Rb2Y2S3O (Pm) | MACE-MPA-0 (machine-learned potential) | min. optical phonon freq. at Γ (imag. as negative): 45.41 cm-1
MnFeNi6 (P4/mmm, tetragonal) | LAK (remark: doubtful: it includes the strain energy of another functional's geometry) | enthalpy of formation: -0.1 eV atom⁻¹
cubic K2PtBr6 (Fm-3m) | PBE0@PBE | calculated band gap: 2.8 eV
ordered Hf0.5Ti0.5Se2 (Cmmm, orthorhombic), +1.5% [100] uniaxial strain | DFT (LDA) | average volume per atom: 23 Å^3/atom
Al3PAs2 (P3m1, trigonal) | GFN1-xTB (tight binding) | stiffness matrix element C44: 26.49 GPa | νH: 0.303 | empirical-model Hv: 4.691 GPa | aggregate compressional wave velocity VP: 5.710 km/s | polycrystalline transverse sound velocity: 3.037 km/s | Debye temperature from elastic wave velocities: 363.3 K
ordered Ge1.5Si1.5N4 (R3, rhombohedral), -0.75% [0001] uniaxial strain | DFT-PBEsol | average lateral strain: 0.153 %
WSiC2 (P3m1, trigonal), +4.5% [11-20]/[1-100] shear strain | rVV10 | density of states within about 0.2 eV of the Fermi energy: 0.385 states/eV per atom
Ga5AlN6 (R3, rhombohedral) | GFN1-xTB (tight binding) | bulk modulus: 98 GPa
Ge4S2SeTe (Pm, monoclinic), +2% (001) biaxial strain | rev-vdW-DF2 | electron effective mass: 0.18 mₑ
Ir3NiSi4 (Pm, monoclinic) | DFT-PBEsol | crystal density: 11.34 g/cc | mean nearest-neighbour distance: 2.378 Å | a-axis length: 5.380 Å | lattice constant b: 3.358 Å | unit-cell parameter c: 6.060 Å | angle between the a and c axes of the conventional cell: 90.16 deg
ordered Mg0.75Cd0.25O (Pm-3m, cubic), +1% (110) biaxial strain | DFT-PBEsol | strain-induced change in total energy: 1.856 meV per atom | mean in-plane stress (negative in compression): 3.028 GPa
Nb2ZrTiO8 (Pmm2, orthorhombic) | PET-OMat-S (machine-learned potential) | average volume per atom: 11 Å^3/atom
CrAlBr6, ultrathin sheet, at the lattice parameters of CrFeBr6 | DFT-PBEsol | largest local magnetic moment (spin contribution): 2.729 μ_B
TaMo3Se5Te3 (Pm, monoclinic) | DFT (LDA) (remark: doubtful: the average over energy may be far from the value at the Fermi level itself, and can even change the other way) | density of states within about 0.4 eV of the Fermi energy: 0.304 states/eV per atom
Ge2Bi2STe4 (Cm, monoclinic) | DFT (LDA) | enthalpy of formation: -0.1 eV atom⁻¹
ScYAl2O6 (I-42m, tetragonal) | SevenNet-0+D3(BJ) (machine-learned potential) (remark: without LO-TO splitting) | maximum zone-center phonon frequency (no LO-TO splitting): 824 cm-1
Hf2GeSiO8 (I-4, tetragonal), +2.4% equibiaxial strain in (110), other strain components zero | DFT-PBEsol | electron effective mass: 1.11 mₑ
Ru2NbN2 (R3m) | PET-OMAD-S (machine-learned potential) (remark: doubtful: the cell's symmetry or starting geometry may have kept it from a lower structure) | enthalpy of formation: 0.1 eV atom⁻¹
ordered In0.75Ga0.25S, ultrathin sheet | DFT-PBE | electron effective mass: 0.25 mₑ
lanarkite (Pb2SO5), -1% (001) biaxial strain | PW91 | average volume per atom: 16 Å^3/atom [expt.: unstrained Pb2SO5 (C2/m): volume = 15.39 Å³/atom (diffraction)]
GeTiO4 (P321) | HSE03 | calculated band gap: 5.2 eV
YIn2Al2N5 (Cm) | DFT-PBE | shortest Al–neighbor distance in the first coordination shell: 1.897 Å | longest Al bond length in the first coordination shell: 1.987 Å
ZnAl2GeO6 (P-3m1, trigonal) | MACE-MPA-0+D3(BJ) (machine-learned potential) | enthalpy of formation: -2.3 eV atom⁻¹
SiGe (R-3m), +3% biaxial strain in the (10-10) plane, other dimensions held | PET-OMat-S (machine-learned potential) (remark: without LO-TO splitting) | maximum zone-center phonon frequency (no LO-TO splitting): 449 cm-1 [expt.: Si0.5Ge0.5 (diamond-type random alloy, Fd-3m): highest zone-centre phonon = 490 cm⁻¹ (film, 300 K, Raman scattering)]
Hf4AuCu (C2/m) | PBEsol+SOC | density of states within about 0.2 eV of the Fermi energy: 0.509 states/eV per atom
Rh2O3(II)-type Ga2O3 | HSE06@PBE | calculated band gap: 4.1 eV [expt.: Ga2O3 (γ, defect spinel): band gap = 5.0 eV]
R8 Si (R-3, rhombohedral) | DFT-PBE | crystal density: 2.562 g/cc | mean nearest-neighbour distance: 2.367 Å | a-axis length: 9.440 Å | unit-cell parameter c: 5.661 Å | shortest distance between silicon and a neighbouring atom: 2.362 Å [expt.: Si (phase not stated): density = 2.33 g/cm³ (77 K)]
Cu2TeSe (P-6m2), -2% biaxial strain in the (0001) plane | MACE-MPA-0 (machine-learned potential) (remark: doubtful: it relaxed to a cell whose proportions differ from the given one's by over 8%; without LO-TO splitting) | maximum zone-center phonon frequency (no LO-TO splitting): 139 cm-1
ordered Ta0.4Nb0.6P (R-3m, rhombohedral) | DFT (r2SCAN) | enthalpy of formation: -0.6 eV atom⁻¹
GeSi5 (Pmma, orthorhombic), -1.6% [010] uniaxial strain | Tersoff (force field) | strain-induced change in total energy: 2.302 meV per atom | applied uniaxial stress (σ > 0 for tension): -2.226 GPa
ordered InTe0.5S0.5 (R-3m, rhombohedral) | DFT-PBE | enthalpy of formation: -0.3 eV atom⁻¹
Be2Zn2STe3 (Cm, monoclinic), +2% (001) biaxial strain | DFT-PBEsol | strain-induced change in total energy: 5.634 meV per atom | mean in-plane stress (negative in compression): 2.011 GPa